1. LaZn2P2 (I4/mmm, no. 139): HSEsol (remark: without LO-TO splitting) highest phonon wavenumber at q = 0 (without LO–TO splitting) 292 cm-1
2. HfTa2Ti3N6 (P-6m2, no. 187): DFT (r2SCAN) cell volume per atom 10.2 A^3/atom
3. tulameenite (FePt2Cu): DFT (r2SCAN) net magnetization 0.95 μB per atom
4. MgZnO2 (Pmmn, no. 59): LAK computed direct gap Eg,dir 3.921 eV [experimental value: MgZnO2 (alloy, P63mc): band gap = 4.5 eV (film)]
5. Ta2RuCN2 (Pm): PET-OMAD-S (machine-learned potential) (remark: without LO-TO splitting) highest phonon wavenumber at q = 0 (without LO–TO splitting) 712 cm-1
6. HfV2S2Se3Te (Cm, no. 8): HSE06+D3(BJ) net magnetization 0.30 μB per atom
7. Hf3Zr (P-6m2, no. 187): DFT (PBEsol) minimum optical phonon frequency ω_min at the Γ point (imaginary modes negative) 50.30 cm-1, phonon-limited basal-plane resistivity at 300 K 37.09 μΩ·cm, c-axis ρe-ph at 300 K 45.13 μΩ·cm, electron-phonon mass enhancement parameter λ 0.452, electron mean free path at 300 K 4.378 nm
8. ScNi2Si (P63/mmc, no. 194): r²SCAN-L mean density of states in a window of roughly ±0.2 eV centred on EF 0.513 states/eV per atom